Calculations on Rb3GaP2 in C2/c with PET-OMat-S (machine-learned potential) (remark: without LO-TO splitting) yield a top zone-centre optical mode of 465 1/cm. Calculations on normal spinel MgAl2O4 (biaxially strained by -0.5% in the (001) plane) with PBEsol (remark: without LO-TO splitting) yield a top zone-centre optical mode of 750 1/cm. In experiments on unstrained MgAl2O4 (cubic spinel, Fd-3m), the highest zone-centre phonon is 782 cm⁻¹ (single crystal, Raman spectroscopy). With PET-OMat-S (machine-learned potential), we obtain for GaB3PSb2As in Pm (remark: without LO-TO splitting) a top zone-centre optical mode of 619 1/cm. With SevenNet-l3i5 (machine-learned potential), we obtain for ordered Mg0.5Zn0.5TiO3 in C2/c (remark: without LO-TO splitting) a top zone-centre optical mode of 863 1/cm. With MACE-MPA-0 (machine-learned potential), we obtain for Pt4PdNi3Si8 in Pm (remark: without LO-TO splitting) a top zone-centre optical mode of 409 1/cm. Calculations on Sc4Al3N7 in C2/m with PET-OMat-S (machine-learned potential) (remark: without LO-TO splitting) yield a top zone-centre optical mode of 737 1/cm. Calculations on Se in P3_121 with PBE+D3(BJ)+SOC (remark: without LO-TO splitting) yield a top zone-centre optical mode of 198 1/cm. In experiments on it, the highest zone-centre phonon is 29.5 meV (trigonal, A1 mode, Raman). Calculations on CaFe2P2 in I4/mmm with PBEsol (remark: without LO-TO splitting) yield a top zone-centre optical mode of 427 1/cm. Calculations on SnLa2TiO6 in R-3 with MACE-MPA-0 (machine-learned potential) (remark: without LO-TO splitting) yield a top zone-centre optical mode of 607 1/cm. With rigid-ion Morse (force field), we obtain for MgZnSn2O6 in R3 (remark: without LO-TO splitting) a top zone-centre optical mode of 753 1/cm. With MACE-MPA-0 (machine-learned potential), we obtain for Ba2SrSn3O9 in Cmmm (remark: without LO-TO splitting) a top zone-centre optical mode of 695 1/cm. With PBE, we obtain for YTaO4 in Cmmm (remark: without LO-TO splitting) a top zone-centre optical mode of 782 1/cm. Experiment gives YTaO4 (C2/c) a highest zone-centre phonon of 825 cm⁻¹ (powder, Raman at room temperature). With PBEsol, we obtain for ordered Ga0.5In0.5P0.5Sb0.5 in R3m (uniaxial strain ε = -0.8% along [0001]) (remark: without LO-TO splitting) a top zone-centre optical mode of 334 1/cm. With PBE, we obtain for MoZrN2 in P4/mmm (remark: without LO-TO splitting) a top zone-centre optical mode of 490 1/cm. With PBE, we obtain for cubic Rb2S (remark: without LO-TO splitting) a top zone-centre optical mode of 135 1/cm. Calculations on MoMnN in I-4m2 with MACE-MPA-0 (machine-learned potential) (remark: without LO-TO splitting) yield a top zone-centre optical mode of 586 1/cm. With PET-OMat-S (machine-learned potential), we obtain for SnGe6SeTe6 in Cm (remark: without LO-TO splitting) a top zone-centre optical mode of 179 1/cm. With PET-MAD-S 1.6 (machine-learned potential), we obtain for clausthalite (PbSe) (uniaxial strain ε = -1.6% along [110]) (remark: without LO-TO splitting) a top zone-centre optical mode of 53 1/cm. Experiment gives unstrained PbSe (NaCl type, Fm-3m) a zone-centre TO phonon of 44 cm⁻¹ (77 K). With SevenNet-0 (machine-learned potential), we obtain for HfZrNi6B in P4mm (remark: without LO-TO splitting) a top zone-centre optical mode of 599 1/cm. Calculations on LiIn in Pm-3m with r2SCAN (remark: without LO-TO splitting) yield a top zone-centre optical mode of 301 1/cm. Calculations on cuprite-type Ag2O (strained +1.2% in shear between [001] and [110]) with MACE-MPA-0+D3(BJ) (machine-learned potential) (remark: without LO-TO splitting) yield a top zone-centre optical mode of 520 1/cm. Experimentally, unstrained Ag2O (Pn-3m) has a highest zone-centre phonon of 540 cm⁻¹ (powder, 300 K, far-infrared absorption). With PET-OMat-S (machine-learned potential), we obtain for In3SbP2 in I-4m2 (biaxially strained by -0.5% in the (110) plane) (remark: without LO-TO splitting) a top zone-centre optical mode of 283 1/cm. Experimentally, In3SbP2 (alloy, F-43m) has a highest zone-centre phonon of 295 cm⁻¹ (film, room-temperature Raman scattering). With r2SCAN, we obtain for LuGa3 in Pm-3m (remark: without LO-TO splitting) a top zone-centre optical mode of 186 1/cm. Calculations on LiMgPtSn in F-43m with optB88-vdW (remark: without LO-TO splitting) yield a top zone-centre optical mode of 336 1/cm.